First-principles data

Sb2Se2Te in #166, (0001)-plane biaxial strain: -1% | PBE+D3(BJ) | volume per atom: 27.6 Å³/atom [observed: unstrained Sb2Se2Te (R3m): volume 28.79 Å³/atom (diffraction)]
BiNb2AsS4 in P-3m1 | PET-OMat-S (machine-learned potential) | volume per atom: 20.9 Å³/atom
β-MoSi2 in #180 | PET-OMAD-S (machine-learned potential) | volume per atom: 13.2 Å³/atom [observed: MoSi2 (I4/mmm): volume 13.42 Å³/atom (diffraction)]
Zr6HfCN6 in #8 | PET-MAD-S 1.6 (machine-learned potential) | volume per atom: 12.2 Å³/atom
ZrSi4C3Ge2 in #160, under an applied pressure of 6 GPa | GFN1-xTB (tight binding) (remark: doubtful: this method may have relaxed the cell to another structure than the given one) | volume per atom: 15.3 Å³/atom
Ga3InSe2S2 in #156, +3% uniaxial deformation along [1-100] | r2SCAN+D4 | volume per atom: 24.8 Å³/atom
Ni7PdSi8 in #6, (010)-plane biaxial strain: +1% | MACE-MPA-0 (machine-learned potential) | volume per atom: 12.5 Å³/atom
Sc2AlN3 in #139 | GGA-PBE | volume per atom: 10.7 Å³/atom
α-GaLiO2, +2.4% uniaxial deformation along [11-20] | MACE-MPA-0+D3(BJ) (machine-learned potential) | volume per atom: 8.9 Å³/atom [observed: unstrained GaLiO2 (Pna21): volume 10.75 Å³/atom (diffraction)]
Ni2PdRuSi4 in #6 | PET-OMAD-S (machine-learned potential) | volume per atom: 12.9 Å³/atom
In2GeHfO7 in #8 | GGA-PBE | volume per atom: 14.5 Å³/atom
ordered W0.5Mo0.5N in #187, (0001)-plane biaxial strain: +2% | PET-MAD-S 1.6 (machine-learned potential) | volume per atom: 10.4 Å³/atom
ordered InP0.5As0.5 in #115 | GGA-PBE | volume per atom: 28.3 Å³/atom
ordered Ga0.5Al0.5N in #156 | rev-vdW-DF2 | volume per atom: 11.2 Å³/atom
ordered Mg0.5Zn0.5O in #166, -1.5% uniaxial deformation along [0001] | PET-OMat-S+D3(BJ) (machine-learned potential) | volume per atom: 9.6 Å³/atom
Sn6Cu5Co in #148, (0001)-plane biaxial strain: -1.5% | SevenNet-l3i5 (machine-learned potential) | volume per atom: 18.5 Å³/atom
3R-MoTe2 in #160 | optB88-vdW | volume per atom: 26.3 Å³/atom [observed: MoTe2 (P63/mmc): volume 24.96 Å³/atom (diffraction)]
Ni2Cu3 in I4/mmm | GGA-PBEsol | volume per atom: 10.9 Å³/atom
NaSb3O9 in #191 | GGA-PBEsol | volume per atom: 14.9 Å³/atom
tetragonal TlSe in I4/mcm | GGA-PBE | volume per atom: 30.2 Å³/atom [observed: volume 28.02 Å³/atom (diffraction)]
Sn4SiGe3 in P3m1, +3% biaxial strain in the (0001) plane | LDA | volume per atom: 28.2 Å³/atom
alpha-quartz-type CO2 | LDA | volume per atom: 7.0 Å³/atom [observed: CO2 (Pa-3): volume 14.82 Å³/atom (150 K, diffraction)]
ordered Cd0.5Hg0.5S in #46 | MACE-MPA-0+D3(BJ) (machine-learned potential) | volume per atom: 25.7 Å³/atom
ZrTiBa2O6 in #123, under an applied pressure of 3 GPa | rigid-ion Morse (force field) | volume per atom: 13.6 Å³/atom
KSbS2 in #166 | LDA | volume per atom: 24.6 Å³/atom
beta-quartz SiO2, (0001)-plane biaxial strain: -2% | GGA-PBEsol | volume per atom: 13.6 Å³/atom [observed: unstrained SiO2 (P6222): volume 13.23 Å³/atom (diffraction)]
beta-Si3N4 in #176, (0001)-plane biaxial strain: -1.2% | non-SCC DFTB (tight binding) | volume per atom: 10.3 Å³/atom [observed: unstrained Si3N4 (P63/m): volume 10.42 Å³/atom (diffraction)]
Ga6AlYN8 in #12 | GGA-PBEsol | volume per atom: 10.0 Å³/atom
TiWO5 in Pmc21, -1% biaxial strain in the (001) plane | PET-OMAD-S (machine-learned potential) | volume per atom: 16.1 Å³/atom
ordered WS0.5Se1.5 in #25 | r2SCAN+rVV10 | volume per atom: 20.0 Å³/atom
AlBiLa2O6 in #123 | PET-OMat-S (machine-learned potential) | volume per atom: 14.5 Å³/atom
Co2Pt2Fe3Mn in #47 | GGA-PBEsol | volume per atom: 12.4 Å³/atom